Calculated properties

YVO3 [Pnma], started as P21/c by r2SCAN meta-GGA -> density of states within about 0.4 eV of the Fermi level 0.341 states/eV per atom, spin polarisation near the Fermi level 99.99 %, largest spin moment on one atom 1.824 μB, energy relative to the Pnma structure 0.00 meV/atom [measured: ordered moment = 1.72 μB (low-temperature perovskite phase (below 75 K), single crystal, for V, neutron diffraction magnetic refinement)]
PdNiCoPtSi₈ [R3m, No. 160] by r2SCAN+rVV10 -> density of states within about 0.4 eV of the Fermi level 0.183 states/eV per atom
AlRu₃HfN₃ [P6̄m2, No. 187], lattice fixed to that of HfTi₃AlN₃ by r2SCAN meta-GGA -> density of states within about 0.4 eV of the Fermi level 0.468 states/eV per atom
Ru₃WO₈ [P2/m, No. 10], (001)-plane biaxial strain: +1.5% by DFT (PBEsol) (remark: doubtful: the average over energy may be far from the value at the Fermi level itself, and can even change the other way) -> density of states within about 0.4 eV of the Fermi level 0.622 states/eV per atom
Li9Ge4 [P63/mmc] by DFT (PBE) -> density of states within about 0.4 eV of the Fermi level 0.205 states/eV per atom
AgRuO₃ [Fd3̄m, No. 227], uniaxial strain ε = +1% along [111] by DFT-LDA -> density of states within about 0.4 eV of the Fermi level 0.769 states/eV per atom, energy relative to the unstrained cell 0.649 meV/atom, uniaxial stress, positive in tension 1.983 GPa
RuCoNi2Si8 [P2/m], -1.2% biaxial strain in the (001) plane by DFT (PBE) -> density of states within about 0.4 eV of the Fermi level 0.284 states/eV per atom, energy relative to the unstrained cell 2.785 meV/atom, mean in-plane stress, positive in tension -2.775 GPa
V₂TiHfO₈ [Cmm2, No. 35] by revPBE -> density of states within about 0.4 eV of the Fermi level 0.352 states/eV per atom, spin polarisation near the Fermi level 96.60 %, largest spin moment on one atom 1.183 μB
InAgO [Cmme], at 15 GPa by PBE+D4 -> density of states within about 0.4 eV of the Fermi level 0.172 states/eV per atom
Al₃RuTi₂ [I4̄m2, No. 119] by r2SCAN meta-GGA -> density of states within about 0.4 eV of the Fermi level 0.483 states/eV per atom
MoWB₄ [R3̄m, No. 166], (101̄0)-plane biaxial strain: -1.5% by DFT (PBEsol) -> density of states within about 0.4 eV of the Fermi level 0.271 states/eV per atom, energy relative to the unstrained cell 10.52 meV/atom, mean in-plane stress, positive in tension -12.19 GPa
In3Al3N4As2 [P3m1], -1.5% biaxial strain in the (0001) plane by DFT (PBEsol) -> density of states within about 0.4 eV of the Fermi level 0.082 states/eV per atom, energy relative to the unstrained cell 4.618 meV/atom, mean in-plane stress, positive in tension -2.982 GPa
MoV₃Ti₂N₆ [P3m1, No. 156], at 15 GPa by DFT (PBEsol) -> density of states within about 0.4 eV of the Fermi level 0.641 states/eV per atom
SnCoRu₂ [P4/mmm, No. 123] by DFT (PBEsol) -> density of states within about 0.4 eV of the Fermi level 1.300 states/eV per atom, spin polarisation near the Fermi level -24.45 %, largest spin moment on one atom 1.914 μB, energy relative to the Fm-3m order 59.35 meV/atom
TaMo2C3 [P-6m2], +0.8% uniaxial strain along [0001] by DFT (PBE) -> density of states within about 0.4 eV of the Fermi level 0.404 states/eV per atom, energy relative to the unstrained cell 1.531 meV/atom, uniaxial stress, positive in tension 5.778 GPa
Al₆V₃Hf₃C₁₀ [P3̄m1, No. 164] by r2SCAN meta-GGA -> density of states within about 0.4 eV of the Fermi level 0.208 states/eV per atom
Mo₇WN₈ [P3m1, No. 156], (0001)-plane biaxial strain: +1% by DFT (PBEsol) -> density of states within about 0.4 eV of the Fermi level 0.390 states/eV per atom, energy relative to the unstrained cell 3.708 meV/atom, mean in-plane stress, positive in tension 6.230 GPa
NbZr₂HfO₈ [P4̄m2, No. 115], (001)-plane biaxial strain: +1.5% by DFT-LDA (remark: doubtful: the average over energy may be far from the value at the Fermi level itself, and can even change the other way) -> density of states within about 0.4 eV of the Fermi level 0.252 states/eV per atom
Nb₃CaBa₂O₉ [Cmmm, No. 65] by r2SCAN+SOC -> density of states within about 0.4 eV of the Fermi level 0.239 states/eV per atom
WV3O8 [C2/m] by r2SCAN meta-GGA -> density of states within about 0.4 eV of the Fermi level 0.359 states/eV per atom, spin polarisation near the Fermi level 97.85 %, largest spin moment on one atom 1.293 μB
TiCrAlC [P3m1], at 4 GPa by DFT (PBEsol) -> density of states within about 0.4 eV of the Fermi level 0.605 states/eV per atom
Mo₂WTaN₄ [P3m1, No. 156] by r2SCAN meta-GGA -> density of states within about 0.4 eV of the Fermi level 0.393 states/eV per atom
Pb₃La₅Br [P6₃/mcm, No. 193], lattice fixed to that of La₅Pb₃Cl by r2SCAN meta-GGA -> density of states within about 0.4 eV of the Fermi level 0.747 states/eV per atom
AlB₂P₃ [P3̄m1, No. 164] by PBE+D3(BJ) -> density of states within about 0.4 eV of the Fermi level 0.242 states/eV per atom
Ru₇W₃Ti₃ [R3m, No. 160], (0001)-plane biaxial strain: -1.2% by DFT (PBEsol) -> density of states within about 0.4 eV of the Fermi level 1.171 states/eV per atom, energy relative to the unstrained cell 6.519 meV/atom, mean in-plane stress, positive in tension -5.731 GPa
Hf3WO8 [Pmmm] by vdW-DF-cx (remark: doubtful) -> density of states within about 0.4 eV of the Fermi level 0.390 states/eV per atom
CoMnTa₆C₈ [C2/m, No. 12], (100)-plane biaxial strain: +2% by DFT (PBE) -> density of states within about 0.4 eV of the Fermi level 0.475 states/eV per atom
W₃TaS₈ [Cm, No. 8], (100)-plane biaxial strain: -2% by DFT-LDA (remark: doubtful) -> density of states within about 0.4 eV of the Fermi level 0.235 states/eV per atom
PdSi [Pnma], on the lattice of NiSi by DFT-LDA -> density of states within about 0.4 eV of the Fermi level 0.196 states/eV per atom
RuO2 [Pa-3] by r2SCAN meta-GGA -> density of states within about 0.4 eV of the Fermi level 0.518 states/eV per atom, shear modulus (Hill average) 165.2 GPa, Young's modulus (Hill average) 421.3 GPa, elastic constant C11 509.0 GPa, elastic constant C12 213.4 GPa, elastic constant C44 178.0 GPa [measured: C44 = 144 GPa (cubic Pa-3, Brillouin scattering)]
Ni₂BaPAs [P4mm, No. 99], in the ferromagnetic phase by DFT (PBE) (remark: doubtful) -> density of states within about 0.4 eV of the Fermi level 0.670 states/eV per atom, spin polarisation near the Fermi level -22.51 %
NiAs-type CrTe [P63/mmc], spins ferromagnetic by DFT (PBEsol) -> density of states within about 0.4 eV of the Fermi level 0.654 states/eV per atom, spin polarisation near the Fermi level 36.68 %, largest spin moment on one atom 3.376 μB [measured: CrTe (NiAs type, P63/mmc): ordered moment = 2.45 μB (for Cr)]